DFT results

crystal & space group & system & expt. & functional & remark & result \\
\hline
InGa3TeSe3 & P1 & As substituting for Se (site 6 of 6), 1 in 12 & - & rVV10 & doubtful: the moment doesn't fit the electron count, so bands are partly filled on this k-mesh & net spin magnetic moment per cell 0.512 μ_B; largest atomic spin magnetic moment 0.048 μ_B \\
HfNbN2 & Pbcm & neutral N vacancy (next to 4 Hf and 2 Nb), 32-atom cell, from the pure elements & - & PBEsol & - & energy of formation 3.28 eV \\
Se$_{3}$Ta$_{2}$Te$_{5}$ & #6 & - & - & PBEsol & - & enthalpy of formation -0.38 eV/atom \\
Ag5BiTe6 & C2/m & neutral Te interstitial, 36-atom cell, from the pure elements & - & AM05 & doubtful: it includes the strain energy of another functional's geometry & energy of formation 0.12 eV \\
SrHN & I4mm & (110) surface, 10.6 Å film & - & PBEsol & - & valence band maximum below the vacuum level 2.40 eV \\
CdBr2 & R-3m & sheet, 4 layers & - & HSE12s & - & computed min. direct gap 4.334 eV; directional harmonic mean hole mass ⟨1/m$_{h}$*⟩⁻¹ 1.805 m_0 \\
C$_{2}$SiW & #160 & $\mathrm{Sb_{W}}$ (site 2 of 4), 25% Sb substitution & - & rVV10 & - & DOS within ~0.4 eV of E$_{F}$ 0.362 states/eV per atom \\
CuAgSnS2Se & P21 & - & - & revTPSS & doubtful: it includes the strain energy of another functional's geometry & enthalpy of formation -0.19 eV/atom \\
intermetallic Ba$_{2}$SrAg$_{2}$ & #127 & neutral $\mathrm{Sr_{Ag}}$, periodic cell with 30 atoms & - & r²SCAN & - & largest displacement magnitude among host-lattice atoms 0.276 Å \\
RhAsP & P21/c & - & - & TPSS & doubtful & average electron effective mass 1.67 m_0 \\
Mg$_{3}$S$_{2}$Se$_{5}$Zn$_{4}$ & #160 & neutral $\mathrm{V_{Mg}}$ (next to 1 S and 3 Se), periodic cell with 42 atoms & - & r²SCAN & doubtful: the moment doesn't fit the electron count, so bands are partly filled on this k-mesh & computed widest DOS gap near the Fermi level E$_{F}$ 1.801 eV; computed gap between the highest occupied and lowest unoccupied levels 0.000 eV \\
UFe₈Al₄ & I4/mmm & - & - & PBEsol+SOC & doubtful & DOS within ~0.4 eV of E$_{F}$ 1.130 states/eV per atom; largest atomic spin magnetic moment 1.719 μ_B; maximum absolute m$_{orb}$ over all atomic sites 0.974 μ_B \\
HfGa2-type Al$_{2}$Ti & - & $\mathrm{Sn_{Ti}}$, 1/8 substitution & - & r²SCAN & - & energy of substitution 2.97 eV \\
Sc2Zr2Ag & I4/mmm & - & - & v2-sregTM & - & DOS within ~0.2 eV of E$_{F}$ 1.264 states/eV per atom \\
GaInSeTe & #186 & $\mathrm{Cd_{In}}$, 1/8 substitution & - & rVV10 & doubtful: the moment doesn't fit the electron count, so bands are partly filled on this k-mesh & net spin magnetic moment per cell 0.532 μ_B; largest atomic spin magnetic moment 0.025 μ_B \\
CHf$_{3}$N$_{2}$Nb(010) surface & #44 & film thickness 6.8 Å & - & GAM & - & vacuum work function 2.99 eV \\
rhombohedral KNbO$_{3}$ & - & $\mathrm{Ca_{Nb}}$, 1/7 substitution & - & r²SCAN & - & cell parameter a 5.785 Å; c-axis lattice parameter 7.146 Å; mean dopant–neighbour distance over the 6 closest atoms 2.267 Å; ΔV$_{atom}$/V$_{atom}$ 6.125 % \\
calcium iridium gallium silicide (CaIr$_{2}$GaSi) & #129 & - & - & PBEsol & - & lowest ω$_{opt}$(Γ) (< 0 if imaginary) 57.58 cm^-1 \\
Sn2SSe3 & P2/m & sheet, 2 layers & - & HSE06 & - & computed min. direct gap 1.671 eV \\
rhombohedral GaLaO$_{3}$ & - & - & GaLaO3 (Pnma): band gap = 4.4 eV & HSE06 & - & computed widest DOS gap near the Fermi level E$_{F}$ 5.498 eV; computed gap between the highest occupied and lowest unoccupied levels 5.498 eV \\
InMoO4F & C2/m & As substituting for O (site 3 of 3), 1 in 16 & - & r²SCAN & - & energy of substitution 4.92 eV \\
Ni2Al9 & P21/c & Zn substituting for Al (site 5 of 5), 1 in 36 & - & r²SCAN & - & DOS within ~0.4 eV of E$_{F}$ 0.304 states/eV per atom \\
intermetallic Sr$_{3}$Mg$_{2}$Cd$_{2}$La & #107 & - & - & PBEsol & - & DOS within ~0.4 eV of E$_{F}$ 0.854 states/eV per atom; formation energy referenced to the P4/mmm phases of Sr$_{3}$Mg$_{4}$La and Sr$_{3}$Cd$_{4}$La 8.024 meV/atom \\
intermetallic Ag$_{7}$Al$_{3}$(110) surface & #25 & film thickness 4.7 Å & - & PBEsol & - & surface energy γ 0.89 J/m^2 \\